DFT results

Q: What does r2SCAN+D3(BJ) give for HgCl (Fm-3m)?
A: The DOS near E_F (about ±0.2 eV) is 0.562 states/eV per atom, the mean carrier speed at the Fermi energy is 6.079 10⁵ m/s and the total-energy difference E − E_I4/mmm is 379.1 meV per atom.

Task: estimate the r²SCAN result for Nb₂CSn MAX phase (remark: without LO-TO splitting).
Answer: highest optical phonon frequency at Γ 621 cm^-1

Task: estimate the HSE06@PBE result for Cs₃NbO₈ (I4̄2m) (on the lattice of Rb3NbO8).
Answer: calculated smallest direct gap 5.359 eV

Task: estimate the PBE+D3(BJ) result for AlCl₃ (C2/m) (-2% biaxial strain in the (001) plane) (remark: without LO-TO splitting).
Answer: highest optical phonon frequency at Γ 457 cm^-1

Q: What does GFN1-xTB (tight binding) give for Ga₄AlAs₅ (I4̄) (-1.6% biaxial strain in the (001) plane)?
A: The volume per atom is 23.2 Å³ per atom.

Task: estimate the GGA-PBE result for PtNiGe₂ (Pmc2₁) (-1% uniaxial strain along [001]).
Answer: longest Pt bond length in the first coordination shell 2.955 Å and average strain perpendicular to the loading direction 0.393 %

Q: What does LDA (VWN) give for Sr₂N (R3̄m) (+0.8% uniaxial strain along [0001])?
A: The DOS near E_F (about ±0.2 eV) is 0.320 states/eV per atom and the mean carrier speed at the Fermi energy is 4.679 10⁵ m/s.

Task: estimate the CHGNet 0.3.0 (machine-learned potential) result for Cd5HgSe3Te3 (Cm) (+1% uniaxial strain along [100]).
Answer: volume per atom 33.2 Å³ per atom

Q: What does GGA-PBE give for CuSO₄ (I4̄)?
A: The volume per atom is 13.9 Å³ per atom.
When CuSO4 (Pnma) is measured, the volume is 11.30 Å³/atom (diffraction).

Task: estimate the GGA-PBEsol result for YScAl₂N₄ (R3̄m).
Answer: calculated smallest direct gap 1.487 eV

Task: estimate the rev-vdW-DF2 result for GaB₅N₃As₃ (P3m1) (at 4.5 GPa).
Answer: volume per atom 10.5 Å³ per atom

Task: estimate the GW (G0W0 from PBE) result for Li₂BiNbO₆ (R3).
Answer: calculated smallest direct gap 2.840 eV

Q: What does GGA-PBEsol give for PtPdSi₂ (Pmc2₁) (-1% uniaxial strain along [001])?
A: The DOS near E_F (about ±0.2 eV) is 0.240 states/eV per atom, the E_strain is 1.002 meV per atom and the uniaxial tensile stress (negative in compression) is -2.027 GPa.

Q: What does MACE-MPA-0 (machine-learned potential) give for BaAuBi (P63/mmc)?
A: The E_form is -0.80 eV per atom.

Task: estimate the GGA-PBE result for Ge3SSeTe (I4mm).
Answer: E_form -0.14 eV per atom

Q: What does PBE+U give for Sr4MgV3O12 (P1)?
A: The net spin moment is 0.05 μ_B/atom.

Q: What does r²SCAN give for Zr₂WTiSi₄ (Pm) (-1.6% uniaxial strain along [100])?
A: The DOS near E_F (about ±0.2 eV) is 0.487 states/eV per atom, the E_strain is 3.798 meV per atom and the uniaxial tensile stress (negative in compression) is -4.643 GPa.

Task: estimate the HSE result for Li₃AuO₃ (P4₂/mnm) (on the lattice of Li3CuO3).
Answer: calculated band gap 3.50 eV

Task: estimate the GGA-PBEsol result for K₂BiSbF₁₂ (Cmmm) (+1.5% uniaxial strain along [100]) (remark: doubtful).
Answer: b-axis length 7.585 Å and shortest bond length from K to its first coordination sphere 2.604 Å

Q: What does WC give for Ti₃MoS₇Se (P3m1) (+3.6% uniaxial strain along [11-20]) (remark: doubtful)?
A: The DOS near E_F (about ±0.4 eV) is 0.337 states/eV per atom.

Q: What does GGA-PBE give for Co₃Ag₃Sn₂ (R3m) (spins alternating (10-10) planes)?
A: The net spin moment is 0.00 μ_B/atom.

Q: What does GGA-PBE give for AgCu₅I₆ (Pm) (+0.75% uniaxial strain along [010])?
A: The volume per atom is 29.4 Å³ per atom.

Q: What does rSCAN give for TiSnO₄ (Pnc2)?
A: The volume per atom is 11.1 Å³ per atom.

Q: What does revTPSS give for Hf₂ZrTiO₈ (I4̄2m) (+2% uniaxial strain along [110])?
A: The calculated band gap is 3.34 eV.

Q: What does SCAN give for Pb₂Zn₃SeTe₄ (Imm2)?
A: The calculated band gap is 0.00 eV.

Task: estimate the PBE+D3 result for K₂Sb₂Al₂O₇ (P3̄m1) (+2.4% shear strain between [1-100] and [0001]).
Answer: E_strain 0.328 meV per atom and τ 0.251 GPa

Q: What does GGA-PBE give for ScAlSi₂O₇ (C2) (+1.5% biaxial strain in the (100) plane, other dimensions held)?
A: The mean in-plane stress (negative in compression) is 5.071 GPa.

Q: What does CHGNet 0.3.0 (machine-learned potential) give for Al₂PSb (P3m1) (remark: without LO-TO splitting)?
A: The highest optical phonon frequency at Γ is 361 cm^-1.

Task: estimate the GGA-PBEsol result for Ge₂Sc₂Se₂Te₃ (Cm).
Answer: hole effective mass m_h* harmonically averaged over directions 0.223 m_e

Task: estimate the LDA result for Sr2TiSnO6 (I4/m) (remark: doubtful).
Answer: hole effective mass m_h* harmonically averaged over directions 1.849 m_e

Task: estimate the GGA-PBE result for SnSi₂Ge₃ (Cc) (remark: doubtful).
Answer: electron effective mass 0.13 m_e

Q: What does GGA-PBE give for Rb₂SnBrClI₄ (I4mm)?
A: The electron effective mass is 0.39 m_e.